DFT results

GeSnS2Se2, nanosheet | DFT-PBEsol | electron affinity: 5.5 eV
HfCo2 [Fd-3m, cubic], under 9 GPa | PET-OMAD-S (machine-learned potential) (remark: without LO-TO splitting) | highest zone-center phonon frequency: 359 cm⁻¹
LaSb2FeO6 [R3, rhombohedral] | SCAN | net magnetic moment: 0.5 μB per atom
B2 MnNi | DFT-PBE (remark: not the ground state) | density of states within about 0.4 eV of the Fermi level: 0.868 states/eV per atom | largest spin moment on one atom: 3.312 μB
PtNiGe2 [Pmn21, orthorhombic] | DFT-PBEsol | lattice constant a: 3.613 Å | lattice constant b: 5.494 Å | lattice constant c: 5.931 Å | density: 11.26 g/cm³ | mean distance to the nearest neighbour: 2.416 Å | shortest distance from Pt to its first shell of neighbours: 2.405 Å
WMoCo6 [P-6m2] | WC | net magnetic moment: 0.1 μB per atom
In2AlP2As [P3m1, trigonal], under 2 GPa | GW (G₀W₀@PBE) | calculated band gap: 1.6 eV
KFe2As2 [I4/mmm, tetragonal], uniaxially strained by -4.5% along [110] | DFT-r2SCAN | net magnetic moment: 0.6 μB per atom
ReO3-type WO3, +2.4% biaxial strain parallel to (001), zero out-of-plane strain | DFT-r2SCAN | calculated band gap: 0.8 eV [expt.: unstrained WO3 (P21/c): band gap 2.76 eV]
Ta2MoGa [Fm-3m, cubic] | DFT-PBEsol | lowest optical phonon at the zone centre (negative if imaginary): 97.35 cm⁻¹
SnSiO4 [P21, monoclinic], ε_biax = +0.8% in the (100) plane | DFT-PBE | longest distance from Si to its first shell of neighbours: 1.641 Å | strain normal to the (100) plane: -0.680 %
thortveitite-type In2Ge2O7 [C2/m, monoclinic], ε_biax = +2.4% in the (010) plane | DFT-PBE | mean electron effective mass: 0.21 electron masses
Cd2Mn2SeTe3 [Cm, monoclinic], ε_biax = +3% in the (001) plane | DFT-PBEsol | volume: 31 Å³ per atom
ZnSiO3 [C2/m, monoclinic] | PBE0@PBE | calculated smallest direct gap: 5.336 eV
In2TaNbP4I4, nanosheet, cell parameters taken from In2TaNbP4Br4 | HSE06@PBE | calculated band gap: 0.7 eV
TaWMo [Fmm2] | DFT-PBEsol | density of states within about 0.2 eV of the Fermi level: 0.463 states/eV per atom | mean Fermi velocity: 7.964 10⁵ m/s
CsRb3I2Br2 [I4/mmm, tetragonal] | SevenNet-0 (machine-learned potential) (remark: without LO-TO splitting) | highest zone-center phonon frequency: 80 cm⁻¹
Sn6PAs3 [R-3m], at 2 GPa | DFT (LDA) (remark: doubtful) | density of states within about 0.2 eV of the Fermi level: 0.296 states/eV per atom
K3Sb [P63/mmc, hexagonal], under 2 GPa | DFT-PBE | mean electron effective mass: 0.15 electron masses
In2Pb [Fm-3m, cubic] | DFT-PBEsol | lowest optical phonon at the zone centre (negative if imaginary): 81.38 cm⁻¹
PdAuSn8 [C222, orthorhombic], ε_biax = +2% in the (001) plane | DFT-PBE | lattice constant a: 6.709 Å | lattice constant b: 11.93 Å | lattice constant c: 6.494 Å | density: 8.008 g/cm³ | mean distance to the nearest neighbour: 2.851 Å | shortest distance from Sn to its first shell of neighbours: 2.839 Å
B1 LiH, uniaxially strained by +1% along [111] | GW (G₀W₀@PBEsol) | calculated smallest direct gap: 4.732 eV
MnCoGeSi [P21, monoclinic] | DFT-PBEsol (remark: doubtful) | lattice constant b: 4.510 Å | shortest distance from Mn to its first shell of neighbours: 2.313 Å | longest distance from Mn to its first shell of neighbours: 2.854 Å
Ga3AlAs4 [P1], Cm order with 42% unlike pairs | DFT-PBEsol | density: 4.835 g/cm³ | mean distance to the nearest neighbour: 2.459 Å
Au2SiP2 [Cmcm, orthorhombic] | DFT-r2SCAN | calculated band gap: 0.0 eV
KGaGeO4 [P63, hexagonal], cell parameters taken from KGaSiO4 | HSE06@PBE | calculated band gap: 5.2 eV
Al4Ga3As7 [R3m], +0.75% shear strain between [1-100] and [0001] | DFT-r2SCAN | mean electron effective mass: 0.09 electron masses
cuprite-type Ag2O, uniaxially strained by -0.75% along [110] | PET-MAD-S 1.6 (machine-learned potential) | volume: 18 Å³ per atom [expt.: unstrained Ag2O (Pn-3m): volume 17.50 Å³/atom (diffraction)]
Rb2SbBr6 [Fm-3m], -3% biaxial strain in the (001) plane | DFT-PBEsol | density of states within about 0.2 eV of the Fermi level: 0.301 states/eV per atom | energy relative to the unstrained cell: 4.750 meV/atom | mean in-plane stress, positive in tension: -0.778 GPa
MgZnO2 [Pmn21, orthorhombic] | MACE-MPA-0+D3(BJ) (machine-learned potential) | shear modulus (Hill average): 42.87 GPa | Young's modulus (Hill average): 116.2 GPa
Sn2S3Se [Pmc21], +1.2% uniaxial strain along [010] | DFT (LDA) | calculated band gap: 0.4 eV
Sr2CaTeO6 [C2/m, monoclinic] | DFT-PBEsol | density: 5.278 g/cm³ | mean distance to the nearest neighbour: 2.076 Å | lattice constant a: 9.963 Å | lattice constant b: 5.773 Å | lattice constant c: 5.847 Å | β of the conventional cell: 124.8 °